crystal, space group, case, method, remark, result, experiment
AlMo₃Zr₂, "R-3m, No. 166", with the lattice vectors of Zr₂V₃Al, HSE06, -, theoretical VBM–CBM gap 0.0 eV, -
famatinite Cu₃SbS₄, -, +1.6% biaxial strain parallel to (100), HSE06, doubtful, theoretical min. direct gap 0.750 eV, "unstrained Cu3SbS4 (famatinite, I-42m): band gap 0.74 eV (298 K)"
L21 AlRu₂Nb, -, -, optB86b-vdW, -, density of states N(E) averaged over approximately EF ± 0.2 eV 0.076 states/eV per atom, -
NiPtF6, R-3, +0.75% biaxial strain in the (10-10) plane, r2SCAN+rVV10, -, mean atomic volume 12 Å^3/atom, unstrained NiPtF6 (R-3): volume 12.00 Å³/atom (diffraction)
ZnAuCsSe₂, "Cmme, No. 67", -, HSE06, -, theoretical min. direct gap 2.818 eV, -
TiW₃, "Fm-3m, No. 225", with the lattice vectors of W₃Mo, HSE06, doubtful, density of states N(E) averaged over approximately EF ± 0.2 eV 0.685 states/eV per atom, -
Al₃PAsSb, "C222, No. 21", -, PBEsol, without LO-TO splitting, highest optical phonon frequency at Γ 397 1/cm, -
Cd₅LiPd₂, "Cmmm, No. 65", -, r2SCAN, -, heat of formation -0.3 eV atom⁻¹, -
HfCu₄Te₄, "I-42m, No. 121", -, PBEsol, -, heat of formation -0.3 eV atom⁻¹, -
HfNbCr4, F-43m, "+3% biaxial strain in the (110) plane, other dimensions held", PBEsol, -, "density of states N(E) averaged over approximately EF ± 0.2 eV 0.670 states/eV per atom; strain-induced change in total energy 37.11 meV/atom; average in-plane normal stress (+ tensile, − compressive) 13.26 GPa", -
Be2Ge2P3Bi, C2, -, r2SCAN, -, electron band mass 0.30 m_e, -
Pt₃NiCa₂, "R-3m, No. 166", -, PBEsol+DMFT, -, largest persistent d-electron local moment in the paramagnet 0.167 Bohr magnetons; largest unscreened (instantaneous) d-shell local moment 1.004 Bohr magnetons; quasiparticle mass renormalisation 1.273, -
InRb₂H₅, "I4mm, No. 107", -, r2SCAN, -, heat of formation -0.1 eV atom⁻¹, -
ScLu₃Te₃O₄, "Amm2, No. 38", -, N12-SX, -, theoretical VBM–CBM gap 0.0 eV, -
CrV₃Hf₂, "R-3m, No. 166", -, HSE06, -, lowest zone-centre optic mode frequency (negative when imaginary) 143.7 1/cm, -
Bi₄O₇, "P-1, No. 2", -, HSE06, -, theoretical min. direct gap 2.388 eV, band gap 1.89 eV (optical gap quoted from earlier work)
Zn₂AgY₃, "P-3m1, No. 164", -, PET-OMAD-S (machine-learned potential), -, "c44 24.27 GPa; Poisson's ratio (Hill) 0.310; speed of sound (longitudinal, polycrystalline) 3.993 km/s; transverse sound velocity vt of the polycrystalline aggregate 2.095 km/s; θD from elastic constants 248.0 K", -
Ni5Au, P4/mmm, -, EAM (force field), without LO-TO splitting, highest optical phonon frequency at Γ 291 1/cm, -
AlGaMgSeS₂Te, "P1, No. 1", -1.6% biaxial strain parallel to (001), PBEsol, -, lowest zone-centre optic mode frequency (negative when imaginary) 69.41 1/cm; ε∞ (isotropic average) 6.308; directionally averaged long-wavelength refractive index 2.512, -
Hf2Pd3Pt3, Fmmm, -, LDA, doubtful: it includes the strain energy of another functional's geometry, enthalpy of mixing ΔH_mix from the Pm-3m end members HfPd₃ and HfPt₃ -24.05 meV/atom, -
Sn₂AgNi₅, "Amm2, No. 38", -, r2SCAN, -, mean atomic volume 13 Å^3/atom, -
Si3Ge2Sn, I-4m2, at 2 GPa, WC, doubtful: the gap is so narrow that the bands may be crossed or inverted, theoretical VBM–CBM gap 0.1 eV, -
Al₃N₂P, "Imm2, No. 44", -, r2SCAN, -, unit-cell parameter a 3.323 Å; lattice constant b 10.08 Å; unit-cell parameter c 4.682 Å; mass density 2.964 g/cc; mean nearest-neighbor separation 1.972 Å; shortest Al–X distance (X in the first shell) 1.907 Å, -
LiKO, "Cmce, No. 64", -, r2SCAN+D3(BJ), -, ε(0) 9, -